formula, space group, functional, result, observed
diiron arsenide (Fe2As), "P4/nmm, tetragonal", DFT (r2SCAN), max. phonon frequency 305 cm-1; ⟨ωph⟩ 172 cm-1; θD (from mean phonon frequency) 330 K; largest gap in the vibrational density of states (VDOS) 0 cm-1; ZPE 32.0 meV/atom; specific isochoric heat capacity cv at T = 298 K 0.376 J g⁻¹ K⁻¹, "Debye temperature = 296 K (polycrystal, calorimetric, low-temperature specific heat)"
CuInMo2O8, "C2/c, monoclinic", DFT (r2SCAN), centre of the most intense infrared absorption band 732 cm-1; integrated IR intensity (strongest peak) 3299 km/mol; summed IR intensity ΣI_IR 14408 km/mol; wavenumber of the highest-lying longitudinal polar phonon 826 cm-1, -
CsCl-type ZrOs, -, DFT (r2SCAN), phonon energy at 50% accumulation of the 77 K electrical resistivity 18 meV, -
MgAl2, "I41/amd, tetragonal", DFT (r2SCAN), Drude plasma frequency in the a direction 9.1 eV; plasma frequency ωp along c 8.5 eV, -